First-principles data

According to HSE06, BaCaAg2S2F2 (P4mm) has a volume of 19 Å³ per atom.
At the MACE-MPA-0 (machine-learned potential) level, the Ta-Os-Ru compound Ta₆OsRu (C2/m, #12) shows a volume of 17 Å³ per atom.
According to LDA, SrSnO₃ (strontium tin oxide) (R3̄c, #167) has a volume of 13 Å³ per atom. When SrSnO3 (Pnma) is measured, the volume is 13.13 Å³/atom (diffraction).
At the PET-OMat-S (machine-learned potential) level, NbP₂ (niobium phosphide) (C2/m, #12) shows a volume of 16 Å³ per atom.
At the r²SCAN+D3(BJ) level, CuO2 (R-3m) shows a volume of 10 Å³ per atom. Measurements on CuO2 (Fmmm) find a volume of 18.93 Å³/atom (diffraction).
At the HSE06+D3 level, Sn₂PtSe₂S₄ (Cm, #8) shows a volume of 23 Å³ per atom.
At the r²SCAN level, K₂TlBr₃ (potassium thallium bromide) (Immm, #71) shows a volume of 37 Å³ per atom.
At the PBEsol level, Rb₂LiCdF₆ (rubidium lithium cadmium fluoride) (Fm3̄m, #225) shows a volume of 15 Å³ per atom.